DFT results

| Crystal | Symmetry | System | Method | Remark | Result | experiment |
|---|---|---|---|---|---|---|
| Be2(NH3)B2N2F4(0001) surface | P3 | - | r2SCAN+rVV10 | may be polar | surface energy per unit area 0.3 J m⁻² | - |
| Pt2ThSe4 | C2/m | - | r2SCAN+rVV10 | - | net spin moment 0.0 μB per atom | - |
| PaOsGe | Pnma | - | r²SCAN | - | transport spin polarisation P_t (negative for minority spin) 0.00 %; minimum plasma energy ħω_p over all directions 1.66 eV; largest principal plasma frequency 2.09 eV; ρλ product 30.9 10⁻¹⁶ Ω m²; ρλ figure of merit along the optimum axis 26.9 10⁻¹⁶ Ω m²; highest ρλ among the transport axes 38.0 10⁻¹⁶ Ω m² | - |
| Na2TlW2Mo2O12 | Cm | - | r²SCAN | - | crystallographic density D_x 5.97 g/cm^3; E_hull (compound itself excluded from the hull) 102 meV per atom; cohesive energy of the solid 5.51 eV/atom | - |
| InAl2F7 | Pmc21 | - | r²SCAN | - | crystallographic density D_x 3.86 g/cm^3; E_hull (compound itself excluded from the hull) 23 meV per atom; cohesive energy of the solid 5.01 eV/atom | - |
| Al2CTe | Pna2_1 | - | HSE06 | - | calculated smallest direct gap 2.24 eV | - |
| Al2O3 | R-3c | temperature: 300 | Boltzmann equation in PET-MAD, on a structure that the potential relaxed and DFT didn't | - | mean phonon thermal conductivity κ_ph at 300 K from the Peierls-Boltzmann equation with a learned interatomic potential 31.10 W m-1 K-1; BTE-calculated κ_latt in the direction of easiest heat flow at 300 K (ML interatomic potential) 33.62 W m-1 K-1; lattice thermal conductivity along the least conductive direction at 300 K (BTE, machine-learned potential) 29.85 W m-1 K-1; ratio of largest to smallest principal lattice thermal conductivity at 300 K from the phonon Boltzmann equation with a machine-learnt potential 1.13; average isotopically pure lattice thermal conductivity at 300 K (BTE, machine-learning potential) 31.15 W m-1 K-1; MLIP-predicted mean relative line width of the phonon modes at 300 K from the Peierls-Boltzmann equation 0.84 % | thermal conductivity 30 W/(m K) (300 K) |
| SiO(SeO3) | Pnma | (001) surface | r2SCAN+rVV10 | - | surface energy per unit area 0.4 J m⁻² | - |
| Mg7B10O2 | R-3m | - | r²SCAN | - | compression modulus 155 GPa | - |
| LiBiS2 | I4_1/amd | - | r²SCAN | - | net spin moment 0.0 μB per atom | - |
| Ba3Th3Cu6Sb8 | R3 | temperature: 300, bands: hse06, carriers: holes, doping: 19 | phonons at Γ and the response to a field (r2SCAN+rVV10) | - | static relative permittivity supplied to AMSET 28.7; effective polar optical phonon energy ħω_po 14 meV | - |
| TaMoO4 | Cmmm | - | r2SCAN+U | - | compression modulus 228 GPa | - |
| W3Al | Fm-3m | - | G₀W₀@r2SCAN | - | hot-electron lifetime at 2 eV (G0W0) 10.0 fs; electron λ_inel (2 eV, G₀W₀) 5.4 nm; electron λ_inel (5 eV, G₀W₀) 1.2 nm; quasihole lifetime at 2 eV from one-shot GW 5.4 fs; inelastic mean free path (IMFP) of 2 eV holes from G₀W₀ 2.0 nm | - |
| rock-salt InAs | Fm-3m | (210) surface | r²SCAN | - | surface energy per unit area 0.5 J m⁻² | InAs (F-43m): surface energy 0.43 J/m² (single crystal, (110) face, indentation) |
| Be2SiC2 | P6_3mc | - | r²SCAN | - | calculated energy band gap 0.7 eV | - |
| InSi2P | Pca21 | - | r2SCAN+rVV10 | - | static dielectric constant κ 13 | - |